Experiment gives Ga4InN5 (alloy, P63mc) a band gap of 2.66 eV (film, 45 nm, band-edge photoluminescence peak). We ran DFT-HSE06 on a neutral V(N) center (next to 2 Ga and 2 In) in Ga4InN5 in Imm2 (supercell of 30 atoms) and found that its computed widest DOS gap near the Fermi level E_F is 2.231 eV and its computed ε(lowest unoccupied) − ε(highest occupied) is 0.000 eV.

When a Pb(Al) center in BiAlS2 in C2/m (substituted fraction x = 1/8) is calculated with DFT-r2SCAN (remark: doubtful), the substitution energy E_sub is 3.48 eV.

We ran DFT-HSE06 on the (111) surface of YbPt3 in Pm-3m (9.3 Å film) and found that its computed E_g is 0.00 eV.

When a neutral V(S) center (next to 2 Nb and 1 Ni) in Nb2NiS6 in C2/m (supercell of 27 atoms) is calculated with rVV10, the density of states N(E) averaged over approximately E_F ± 0.4 eV is 0.306 states/eV per atom.

We ran DFT-r2SCAN on Mg2Hf2Pt3 in R-3m and found that its density of states N(E) averaged over approximately E_F ± 0.2 eV is 0.371 states/eV per atom.

When a Pb(Ru) center in L12 Ru3Nb (substituted fraction x = 1/24) is calculated with DFT-PBEsol (remark: doubtful), the substitution energy E_sub is 0.76 eV.

When the (10-11) facet of Bi2Sn4P in R-3m (d_slab = 3.7 Å) is calculated with DFT-r2SCAN, the work function is 4.28 eV.

When the (11-20) surface of Rh3Zn2Sb in P-3m1 (6.5 Å film) is calculated with PET-OMAD-S (machine-learned potential), the specific surface energy is 1.28 J/m².

We ran DFT-r2SCAN on a neutral V(Zr) center (17-fold site) in Zr5Si3N in P-31m (supercell of 54 atoms) and found that its density of states N(E) averaged over approximately E_F ± 0.4 eV is 0.420 states/eV per atom.

When W2NbTa in P4/mmm is calculated with PBEsol+DMFT, the largest screened d-shell local moment in the paramagnetic phase is 0.049 μ_B, the maximum short-time (τ = 0) d-shell moment is 1.702 μ_B and the effective mass enhancement is 1.016.

When a (110) slab of GaZnMg4 (approx. thickness 12 Å, Al instead of the outermost Ga) is calculated with r2SCAN-L, the density of states N(E) averaged over approximately E_F ± 0.2 eV is 0.463 states/eV per atom.

When a Bi(Si) center in Al3Co3Si in R-3m (substituted fraction x = 1/4) is calculated with HSEsol, the density of states N(E) averaged over approximately E_F ± 0.4 eV is 0.254 states/eV per atom, the DOS spin polarization near E_F is 17.54 % and the maximum local spin moment is 0.889 μ_B.

When an Al(V) center in L10 IrV in P4/mmm (substituted fraction x = 1/16) is calculated with SG4 (remark: doubtful: it includes the strain energy of another functional's geometry), the substitution energy E_sub is -0.49 eV.

We ran DFT-r2SCAN on the (010) facet of Ag3BrI2 in Imm2 (d_slab = 13.5 Å) and found that its computed E_g is 1.99 eV.

We ran DFT-HSE06 on a neutral Sc(Ni) center in GaNiRu2Sc4 in R-3m (supercell size: 32 atoms, reference: pure elements) (remark: doubtful: it includes the strain energy of another functional's geometry) and found that its E_f is 1.95 eV.

We ran DFT-r2SCAN on Co2RhLa6 in P-31m and found that its average volume per atom is 32.7 Å^3/atom.

When the (110) facet of TcRb2Br2I4 in C2/m (d_slab = 12.3 Å) is calculated with HISS, the density of states N(E) averaged over approximately E_F ± 0.2 eV is 0.409 states/eV per atom.

We ran LDA+SOC on the (110) surface of CrCo2Ge in Fm-3m (4.0 Å film) and found that its work function is 4.82 eV.

We ran DFT-PBEsol on a Mo(Nb) center in WNbHf2C4 in P-1 (substituted fraction x = 1/4) and found that its density of states N(E) averaged over approximately E_F ± 0.4 eV is 0.299 states/eV per atom.

When a neutral V(Cd) center (site 2 of 3) in Hg3Cd3Se2Te4 in P1 (supercell size: 24 atoms, reference: pure elements) is calculated with r2SCAN+rVV10+SOC (remark: doubtful: it includes the strain energy of another functional's geometry), the E_f is 2.29 eV.

When the (110) facet of PdRuLa2 in Fm-3m (d_slab = 7.5 Å) is calculated with DFT-r2SCAN, the work function is 3.16 eV.

When the (100) facet of HgCd2SSe2 in I-4m2 (d_slab = 6.4 Å) is calculated with DFT-HSE06, the electron affinity is 4.06 eV.

We ran rev-vdW-DF2 on a sheet of MoReS2Se2 in Pm (1 layer) and found that its work function is 4.60 eV.

We ran PET-OMat-S (machine-learned potential) on V substituting for Nb (site 1 of 2) in Hf2ZrNb2S10 in P3m1 (1 in 6) (remark: doubtful: it includes the strain energy of another functional's geometry) and found that its substitution energy E_sub is 0.54 eV.